Computed values

With WC, we obtain for rhombohedral ClCsO3 (R3m) (lattice parameters set to RbO3Cl values) a calculated band gap of 4.44 eV.
Calculations on cristobalite-type BO4P (I-4) (+3% (100) biaxial strain, out-of-plane dimension fixed) with DFT (r2SCAN) yield a calculated band gap of 7.86 eV.
Experimentally, unstrained BN (hexagonal (α-BN), P63/mmc) has a band gap of 6.0 eV (approximate). Calculations on w-BN (-3.6% (10-10) biaxial strain, out-of-plane dimension fixed) with DFT (r2SCAN) yield a calculated band gap of 5.52 eV.
With WC, we obtain for orthorhombic AgMo3 (Cmmm) a calculated band gap of 0.00 eV.
With DFT (PBEsol), we obtain for tetragonal Al2AsGaP2 (I-4m2) a calculated band gap of 1.40 eV.
As measured, unstrained CNb (Fm-3m) has a band gap of 0 eV (a metal, no gap). With PW91, we obtain for cubic CNb (-0.75% strain applied along the [001] axis) a calculated band gap of 0.00 eV.
When Li3Sb (Fm-3m) is measured, the band gap is 1.25 eV (β). With PBE0@PBE, we obtain for cubic Li3Sb a calculated band gap of 1.83 eV.
With DFT-LDA, we obtain for rhombohedral KScTe2 (R-3m) a calculated band gap of 0.53 eV.
With DFT-LDA, we obtain for LaRu3B2 (P6/mmm) a calculated band gap of 0.00 eV.
Experimentally, unstrained HfB2 (P6/mmm) has a band gap of 0 eV (a metal, no gap). Calculations on AlB2-type HfB2 (P6/mmm) (+4.5% shear strain between [1-100] and [11-20]) with DFT (r2SCAN) yield a calculated band gap of 0.00 eV.
With DFT (r2SCAN), we obtain for orthorhombic CuIrNb2 (Pmm2) a calculated band gap of 0.00 eV.
In the lab, Sc (P63/mmc) at ambient pressure shows a band gap of 0 eV (a metal, no gap). With PW91, we obtain for alpha-Sc (pressurized to 3 GPa) a calculated band gap of 0.00 eV.
Calculations on tetragonal LaLiSi3 (I4mm) (lattice parameters set to LaRhSi3 values) with DFT (r2SCAN) yield a calculated band gap of 0.00 eV.
Calculations on cubic AlBTi3 (Pm-3m) (lattice parameters set to Ti3AlC values) with TPSS yield a calculated band gap of 0.00 eV.
With DFT (PBEsol), we obtain for cubic ordered HgTe0.25Se0.75 (P-43m) a calculated band gap of 0.00 eV.
Measurements on NaI (Fm-3m) at ambient pressure find a band gap of 5.8 eV. With GW (G0W0 from PBE), we obtain for NaI (Fm-3m) (at 1 GPa) a calculated band gap of 5.76 eV.
Calculations on trigonal BeCdSSe (P3m1) (biaxial ε∥ = -2.4%, (0001) plane) with GW (G0W0 from PBE) yield a calculated band gap of 1.66 eV.
Experiment gives AgSbTe2 (Fm-3m) a band gap of 0.01 eV (very narrow gap, indirect). With hybrid DFT (HSE06), we obtain for rhombohedral AgSbTe2 a calculated band gap of 0.00 eV.
Calculations on fluorite-type NbH2 (Fm-3m) (+2.4% uniaxial strain along [001]) with RPBE yield a calculated band gap of 0.00 eV.
In the lab, BeTe (zincblende, F-43m) at ambient pressure shows a band gap of 2.7 eV. Calculations on cubic BeTe (F-43m) (pressurized to 2 GPa) with GW (G0W0 from LDA) yield a calculated band gap of 2.68 eV.
Calculations on brucite MgH2O2 (P-3m1) (+2% biaxial strain in the (0001) plane) with GW (G0W0 from LDA) yield a calculated band gap of 7.40 eV.
With revPBE, we obtain for trigonal C2HfSi (P3m1) (biaxial ε∥ = -1.6%, (0001) plane) a calculated band gap of 0.96 eV.
With DFT (PBEsol), we obtain for tetragonal CLi2N2 (I4/mmm) a calculated band gap of 3.65 eV.
With HSE06@PBE, we obtain for tetragonal AgFSrTe (P4/nmm) a calculated band gap of 2.33 eV.